We ran PBEsol on tetragonal Ca$_2$TeH$_2$ (I4/mmm) and found that its formation energy from the elements is -1.0 eV per atom. When In4NP2As (Pmm2) is calculated with PET-OMAD-S (machine-learned potential), the formation energy from the elements is -0.1 eV per atom. When tetragonal MoMn$_4$ (I4/m) is calculated with r2SCAN (remark: doubtful), the formation energy from the elements is 0.2 eV per atom. When WAgNi4 (F-43m) is calculated with SevenNet-0 (machine-learned potential), the formation energy from the elements is 0.1 eV per atom. We ran LAK on Sr3Al2O6 (I4/mmm) (remark: doubtful: it includes the strain energy of another functional's geometry) and found that its formation energy from the elements is -3.2 eV per atom. Experimentally, Sr3Al2O6 (Pa-3) has a formation enthalpy of -844.79 kcal/mol (298 K). We ran LDA on tetragonal V$_2$Ir$_3$In (P4/mmm) (remark: doubtful: it includes the strain energy of another functional's geometry) and found that its formation energy from the elements is -0.4 eV per atom. We ran r2SCAN on trigonal RbCdInI$_6$ (P312) and found that its formation energy from the elements is -1.0 eV per atom. We ran rMS-RPBEl on Ti2MnRu (Fm-3m) and found that its formation energy from the elements is -0.5 eV per atom. When monoclinic Ga$_3$BP$_4$ (Cm) is calculated with PET-OMAD-S (machine-learned potential), the formation energy from the elements is -0.3 eV per atom. When orthorhombic AgHg$_2$BSe$_2$S$_2$ (Pmn2$_1$) is calculated with PET-MAD-S 1.6 (machine-learned potential), the formation energy from the elements is -0.3 eV per atom. We ran MS-PBEl on tetragonal Mg$_3$PtPd$_2$ (P4/mmm) and found that its formation energy from the elements is -0.8 eV per atom. We ran HSE06 on Ag2CuSbTe4 (I-42m) and found that its formation energy from the elements is -0.1 eV per atom. When cubic ScPdSn (F$\bar{4}$3m) is calculated with r2SCAN+rVV10, the formation energy from the elements is -0.9 eV per atom. When tetragonal MgHfBi (P4/nmm) is calculated with r2SCAN+SOC, the formation energy from the elements is -0.3 eV per atom. When monoclinic Mg$_2$Hf$_2$AsP$_3$ (Pm) is calculated with PET-OMat-S (machine-learned potential), the formation energy from the elements is -0.9 eV per atom. When TaWMo (Amm2) is calculated with WC (remark: doubtful: it includes the strain energy of another functional's geometry), the formation energy from the elements is -0.1 eV per atom. When orthorhombic Cu$_2$CdHfS$_2$Se$_2$ (Fmm2) is calculated with LDA (remark: doubtful: it includes the strain energy of another functional's geometry), the formation energy from the elements is -0.7 eV per atom. We ran PET-MAD-S 1.6 (machine-learned potential) on rhombohedral In$_4$GaN$_5$ (R3m) and found that its formation energy from the elements is -0.2 eV per atom. We ran HSE06 on CaAu2Ge2 (I4/mmm) and found that its formation energy from the elements is -0.4 eV per atom. When rhombohedral LaBr$_2$I (R$\bar{3}$m) is calculated with r2SCAN (remark: doubtful: it includes the strain energy of another functional's geometry), the formation energy from the elements is -2.1 eV per atom. When tetragonal Y$_2$AgAl$_7$ (P$\bar{4}$m2) is calculated with PBEsol, the formation energy from the elements is -0.3 eV per atom. We ran PET-OMat-S (machine-learned potential) on rhombohedral Ga$_2$Al$_2$NSb$_3$ (R3m) and found that its formation energy from the elements is 0.1 eV per atom. We ran PET-MAD-S 1.6 (machine-learned potential) on monoclinic Cd$_2$Hg$_2$Se$_3$Te (Pm) and found that its formation energy from the elements is -0.5 eV per atom. When rhombohedral strontium plumbate (R$\bar{3}$) is calculated with r2SCAN, the formation energy from the elements is -1.9 eV per atom. In experiments on SrPbO3 (Pnma), the formation enthalpy is -949.4 kJ/mol (powder, 298.15 K, isoperibol solution calorimetry in 6M HCl).